Simulation summary

B2 YRh in Pm-3m, at 8 GPa by PW91 => calculated band gap 0.0 eV
Ta-Mo-W compound TaMoW2 in Pmmm, keeping the TaNbW2 lattice by LDA (VWN) => calculated band gap 0.0 eV
ordered In0.5Ga0.5N in P3m1, +1% strain applied along the [0001] axis by HSE06@PBE => calculated band gap 1.2 eV; vs experiment: In0.5Ga0.5N (alloy, wurtzite, P63mc): band gap = 1.75 eV (film, 295 K, optical absorption)
Li2GeWO6 in P4/m by HSE06 => calculated band gap 2.9 eV
ordered Zr0.5Ti0.5O2 in I-4m2, +1% strain applied along the [110] axis by PBE0 => calculated band gap 4.4 eV; vs experiment: unstrained Zr0.5Ti0.5O2 (alloy, Pbcn): band gap = 3.65 eV (diffuse reflectance at room temperature)
ordered Hf0.75Ti0.25Se2, ultrathin sheet, uniaxially strained in-plane by +1%, normal to a shortest lattice vector, remaining dimensions unchanged by HSE06 => calculated band gap 1.0 eV
calcium nitride chloride (Ca2NCl) in P-3m1 by PBE => calculated band gap 2.2 eV
WVO4 in P21/c by HSEsol => calculated band gap 0.0 eV
L12 CuAu3, -1% strain applied along the [001] axis by WC => calculated band gap 0.0 eV; vs experiment: unstrained CuAu3 (ordered L1_2, Pm-3m): band gap = 0 eV (metallic, no gap)
ordered In0.25Al0.75N in P3m1, 10 GPa by PBE0@PBE => calculated band gap 3.4 eV
Mg6SeTe5 in Cmmm, +2.4% biaxial strain in the (001) plane, other dimensions held by HSE06@PBE => calculated band gap 1.1 eV
ZrGe2N4 in R3m, +1.5% strain applied along the [0001] axis by HSE06 => calculated band gap 2.0 eV
Nb3Ti2HfC5N in Cm, shear strain of +4.5% between the [001] and [010] directions by PBE => calculated band gap 0.0 eV
strontium calcium zirconium oxide SrCaZr2O6 in I-42m, -1% strain applied along the [001] axis by PBEsol => calculated band gap 3.8 eV
rock-salt silver chloride in Fm-3m, -1.5% isotropic strain within the (110) plane by GFN1-xTB (tight binding) => calculated band gap 1.8 eV; vs experiment: unstrained AgCl (rock-salt, Fm-3m): band gap = 3.3 eV (indirect)
Ga2NP in P-6m2 by RPBE => calculated band gap 0.0 eV
TiSiC2 in P63mc by PBE => calculated band gap 1.2 eV
lanthanum oxyselenide (La2O2Se) in P-3m1, -3% biaxial strain parallel to (0001), zero out-of-plane strain by HSE06@PBE => calculated band gap 3.7 eV
WMoSe2Te2 in P-6m2 by LDA => calculated band gap 0.7 eV
zirconium vanadium chloride ZrVCl6 in Fm-3m by PBE (remark: not the ground state) => calculated band gap 0.7 eV
Cs2Tl2BrCl5 in I4mm, -3.6% uniaxial strain along [100] by r2SCAN => calculated band gap 0.8 eV
gamma-stannous fluoride by PBEsol => calculated band gap 3.1 eV
strontium hafnium oxide SrHf3O6 in P4/mmm by PBE+U => calculated band gap 0.0 eV
RuNiSi2 in P21, -2% biaxial strain in the (001) plane by optB88-vdW => calculated band gap 0.0 eV